Computed values

TlFeSe2 (space group C2/m); r2SCAN+rVV10; volume 25.9 Å³ per atom; vs experimental value: volume = 25.75 Å³/atom (diffraction)
Mg3NiPd2In3 (space group P-62m); r2SCAN; volume 18.0 Å³ per atom
Ba2CaReO6 (space group Fm-3m); r2SCAN; volume 14.7 Å³ per atom; vs experimental value: volume = 14.66 Å³/atom (diffraction)
Cs5Sb2Br2 (space group Cmce); r2SCAN+rVV10; volume 46.8 Å³ per atom
LaPdCu2 (space group Cmcm); r2SCAN; volume 18.4 Å³ per atom
C16H20N8O8Zn (space group P-1); r2SCAN+rVV10; volume 9.3 Å³ per atom
Na2CoSe2 (space group Ibam); r2SCAN; volume 22.9 Å³ per atom
Ca2PoI2 (space group P-3m1); r2SCAN+rVV10; volume 38.1 Å³ per atom